Calculated properties

Q: What does DFT (PBEsol) give for Pt2WV in C2/m?
A: The atomic volume is 14.5 A^3/atom.

Q: What does HISS give for scheelite NbLaO4?
A: The atomic volume is 14.0 A^3/atom.
In experiments on NbLaO4 (C2/c), the volume is 13.85 Å³/atom (diffraction).